Computed values

PET-OMat-S (machine-learned potential) predicts that trigonal niobium tungsten chromium nitride NbW3CrN5 [P3m1] (-0.5% biaxial strain in the (0001) plane) has a volume of 10 Å³/atom.
rev-vdW-DF2 gives beta-SnSe a volume of 27 Å³/atom. In the lab, SnSe (Fm-3m) shows a volume of 27.27 Å³/atom (diffraction).
DFT (PBE) gives orthorhombic hafnium molybdenum oxide HfMoO5 [Pmn2_1] (at 2 GPa) a mean electron effective mass of 1.05 m_e.
DFT-LDA predicts that monoclinic CoNi2Al3 intermetallic [P2/m] has a density of states within about 0.4 eV of the Fermi level of 0.556 states/eV per atom.
PW91 gives a sheet of ZrTaSe4 a work function of 5.0 eV.
r2SCAN meta-GGA gives Zn4SSe2Te [P3m1] (+2.4% biaxial strain in the (0001) plane) a hole mass (harmonic mean over directions) of 0.324 m_e, an energy relative to the unstrained cell of 9.907 meV/atom and a mean in-plane stress, positive in tension of 2.743 GPa.
CHGNet 0.3.0 (machine-learned potential) predicts that HfZrO4 [P-4m2] (at 8 GPa) has a lowest optical phonon at the zone centre (negative if imaginary) of 113.5 cm⁻¹.
PBE+D3(BJ) gives a 2D sheet of indium aluminum gallium selenide InAl2GaSe6 a hole mass (harmonic mean over directions) of 0.508 m_e.
PET-OMAD-S (machine-learned potential) gives AlB2-type YB2 (+1.5% uniaxial strain along [1-100]) an energy relative to the unstrained cell of 2.291 meV/atom and a uniaxial stress, positive in tension of 4.140 GPa.
r2SCAN meta-GGA gives 3C-AlN (-0.8% biaxial strain in the (001) plane) a volume of 10 Å³/atom. Experimentally, unstrained AlN (P63mc) has a volume of 10.43 Å³/atom (diffraction).
r2SCAN meta-GGA gives antifluorite Mg2Sn [Fm-3m] (at 2 GPa) a lattice constant a of 6.662 Å, a density of 3.759 g/cm³, a mean distance to the nearest neighbour of 2.885 Å, a shortest distance from Sn to its first shell of neighbours of 2.885 Å, a longest distance from Sn to its first shell of neighbours of 2.885 Å and a change in volume of -3.857 %. When Mg2Sn (Fm-3m) at ambient pressure is measured, the density is 3.59 g/cm³ (300 K, X-ray). When Mg2Sn (antifluorite, Fm-3m) at ambient pressure is measured, a = 6.765 Å (298 K).
PBEsol+SOC gives MgZnSSe [Pmm2] (+2% uniaxial strain along [001]) a hole mass (harmonic mean over directions) of 0.407 m_e.